## BiBrS [P21/m, monoclinic], biaxial ε∥ = -1.6%, (100) plane
evGW@r²SCAN results
calculated direct gap Eg,dir: 3.162 eV
expt.: BiBrS (Pnma): smallest direct gap = 1.97 eV (nanostructure, diffuse reflectance)

## CaCl4Na2 [Cmmm, orthorhombic]
LAK results
calculated direct gap Eg,dir: 6.290 eV

## BeSe2Te2Zn3 [Pmm2, orthorhombic], under 1.5 GPa pressure
HSE results
calculated direct gap Eg,dir: 2.437 eV

## HgMg2Se6Zn3 [P3m1, trigonal]
GW (G0W0@r²SCAN) results
calculated direct gap Eg,dir: 1.493 eV

## K2Na2HfTe4 [C222]
DFT-LDA results
calculated direct gap Eg,dir: 1.613 eV

## ordered AlAs0.2Sb0.8 [I-4, tetragonal], under 0.5 GPa pressure
HLE17 results
calculated direct gap Eg,dir: 1.740 eV

## ordered CsNa0.5Li0.5Te0.25Se0.75 [Fmm2, orthorhombic]
HSE results
calculated direct gap Eg,dir: 3.129 eV

## Hg3S7Zn4 [I-4m2, tetragonal]
HSE results
calculated direct gap Eg,dir: 1.752 eV

## Al2O4Zn spinel
TPSSh results
calculated direct gap Eg,dir: 5.200 eV

## ordered In0.25Ga0.25Al0.5N [R-3m, rhombohedral], uniaxially strained by -2% along [0001]
HSE results
calculated direct gap Eg,dir: 3.856 eV

## Pb3S4Sn [Amm2, orthorhombic], biaxial ε∥ = -0.8%, (001) plane
HSE results
calculated direct gap Eg,dir: 1.372 eV

## GaBr2I [P63/mmc], -1% biaxial strain in the (11-20) plane
HISS results
calculated direct gap Eg,dir: 2.369 eV

## HgS3SnTe2Zn3 [Cm, monoclinic]
r²SCANh results
calculated direct gap Eg,dir: 1.807 eV

## AlLuO7Si2 [C2, monoclinic]
HSE results
calculated direct gap Eg,dir: 6.757 eV

## Hg2Zn4S5Se [R3m], +2% biaxial strain in the (0001) plane, other dimensions held
CAM-B3LYP results
calculated direct gap Eg,dir: 4.011 eV
E_strain: 8.374 meV/atom
average of the two in-plane principal stresses (tension taken as positive): 2.856 GPa

## cotunnite (Cl2Pb) [Pnma, orthorhombic], under 4 GPa pressure
DD-r²SCANH results
calculated direct gap Eg,dir: 5.549 eV
expt.: Cl2Pb (Pnma): band gap = 4.86 eV (probably a direct gap, at an unstated temperature, from optical spectra, on microcrystals embedded in NaCl)

## ordered In0.25Al0.75Sb [P3m1, trigonal], +3% biaxial strain in (11-20), no Poisson relaxation
HSE results
calculated direct gap Eg,dir: 0.906 eV
E_strain: 20.82 meV/atom
average of the two in-plane principal stresses (tension taken as positive): 3.398 GPa

## ordered ZnSe0.5Te0.5 [P3m1, trigonal]
HSE results
calculated direct gap Eg,dir: 1.439 eV
expt.: ZnSe0.5Te0.5 (alloy, F-43m): band gap = 2.12 eV

## FrK2O4Ta [I-42m, tetragonal]
GGA-PBEsol results
calculated direct gap Eg,dir: 3.567 eV

## ordered Sn0.75Ge0.25Se [Pm, monoclinic], uniaxially strained by -2.25% along [010], zero transverse strain
SCAN+rVV10 results
calculated direct gap Eg,dir: 0.997 eV

## YScGe2O7 [C2]
evGW0@r²SCAN results
calculated direct gap Eg,dir: 6.813 eV

## O4SrW [P2/c, monoclinic]
DD-r²SCANH results
calculated direct gap Eg,dir: 6.181 eV

## AlB2N3 [Cmc21]
mBJ results
calculated direct gap Eg,dir: 5.959 eV

## ordered Zn0.5Hg0.5SiO3 [R3, rhombohedral]
HSE12+SOC results
calculated direct gap Eg,dir: 4.306 eV
hole effective mass (harmonic mean over directions): 1.660 mₑ

## A-type O3Y2 [P-3m1, trigonal], [0001]–[11-20] shear strain: +3.6%
sX-LDA results
calculated direct gap Eg,dir: 5.657 eV
expt.: unstrained O3Y2 (Ia-3): band gap = 5.6 eV (approximate)

## 2H-CuO2Y
M08-SO results
calculated direct gap Eg,dir: 6.839 eV

## Cd2STe2Zn [Cm, monoclinic]
r²SCAN0+SOC results
calculated direct gap Eg,dir: 2.327 eV

## As5In7P2 [R3m, rhombohedral]
HSE results
calculated direct gap Eg,dir: 0.606 eV

## PbSn3Te4 [Cmmm, orthorhombic]
HSE results
calculated direct gap Eg,dir: 0.302 eV

## 3R-MoSe2 [R3m, rhombohedral], uniaxially strained by +1.5% along [1-100]
rVV10 results
calculated direct gap Eg,dir: 1.311 eV
expt.: unstrained MoSe2 (P63/mmc): smallest direct gap = 1.47 eV (single crystal, optical absorption)

## Pt2S3Se3Ti [P3m1, trigonal], using the HfPt2S3Se3 cell parameters
HISS results
calculated direct gap Eg,dir: 1.202 eV

## half-Heusler NbRuSb [F-43m]
WC results
calculated direct gap Eg,dir: 1.409 eV